Crystal, Symmetry, Theory, V/N [A^3/atom], expt.
Ta6RuRh, I4/mmm, r2SCAN, 16.8, -
NiPtF₆, Fm3̄m, r2SCAN+U, 15.1, NiPtF6 (R-3): volume 12.00 Å³/atom (diffraction)
(NH₄)₂ReCl₆, Fm3̄m, r2SCAN+rVV10, 13.7, -
BaMg₃Rh₂, P6/mmm, r2SCAN, 22.1, -
ScRuIr₂B, P4/mmm, r2SCAN, 13.8, -
Sc₈P₃Te₃Se, R3̄m, r2SCAN, 22.7, -
Mg₈Pd₂Sn, C2/m, r2SCAN, 21.3, -
Rb₂HfH₆, Ama2, r2SCAN, 14.2, -
TaVSe3, C2/m, r2SCAN+rVV10, 21.0, -
Cs3RbCo2Br8, P-3m1, r2SCAN+U+rVV10, 39.1, -
LaScAg₂Sn₂, P3m1, r2SCAN, 24.2, -
K2Sc2UTe6, C2/m, r2SCAN+rVV10, 35.6, -
Ba₂Ag₂Zn, C2/m, r2SCAN, 32.0, -
Nb5Ge3, I4/mcm, r2SCAN, 16.7, -
K₂MnVF₆, Fm3̄m, r2SCAN+U, 14.4, -
Mg₅Ge₃, I4/mcm, r2SCAN, 19.9, -
LaY₂Ni₄Ga₂, C2/m, r2SCAN, 18.3, -
Ca₅GaBi₆, C2/m, r2SCAN+rVV10, 29.4, -
Sc₂Hf₂Zr, Cmcm, r2SCAN, 23.5, -
Ca8Ga2Sn, C2/m, r2SCAN, 31.5, -
FeVO₄, P1̄, r2SCAN+U+rVV10, 11.7, FeVO4 (Cmcm): volume 11.86 Å³/atom (diffraction)
Ba2ScTeO6, Fm-3m, r2SCAN, 14.4, -
Ba2UNpO6, P-1, r2SCAN+U, 17.2, -
HoPdAl, Pnma, r2SCAN, 19.4, -
Sr3Pt8Ag, R3m, r2SCAN, 19.2, -
Ba₂Mg₁₆Ag, R3m, r2SCAN, 26.1, -
Mg2AgZn3, R-3m, r2SCAN, 16.7, -
CuNi(CN)₄, Cmcm, r2SCAN+rVV10, 14.5, -
CaAgAu₃, Cmcm, r2SCAN, 20.9, -
SrUP₂S₈, P4₂/mbc, r2SCAN+rVV10, 24.2, -
C₁₁H₁₈BNO₅, P2₁, r2SCAN+rVV10, 8.4, -
RuVCl₆, P31m, r2SCAN+U+rVV10, 23.2, -